DFT results

In experiments on unstrained BiTeCl (polar hexagonal layered, P63mc), the band gap is 0.7 eV (optical spectroscopy). When BiTeCl (space group P63mc) (+2% biaxial strain in the (0001) plane, other dimensions held) is calculated with LDA, the theoretical band gap is 0.91 eV. When CaAgGe (space group P-62m) (+1.5% biaxial strain in the (0001) plane) is calculated with vdW-DF-C09, the theoretical band gap is 0.00 eV.